Q: What does DFT-r2SCAN give for W2B (I4/mcm)?
A: The atomic volume is 12.3 Å^3/atom.
Experimentally, W2B (I4/mcm) has a volume of 12.26 Å³/atom (diffraction).

Q: What does PET-MAD-S 1.6 (machine-learned potential) give for TaPt2 (I4/mmm, tetragonal)?
A: The min. optical phonon freq. at Γ (imag. as negative) is 113.0 1/cm.

Q: What does DFT-r2SCAN give for RbPbSbCl6 (P312, trigonal) (1 GPa) (remark: without LO-TO splitting)?
A: The highest optical phonon frequency at Γ is 250 1/cm.

Q: What does DFT-r2SCAN give for AgZn3InTe5 (P1, triclinic) (remark: without LO-TO splitting)?
A: The highest optical phonon frequency at Γ is 189 1/cm.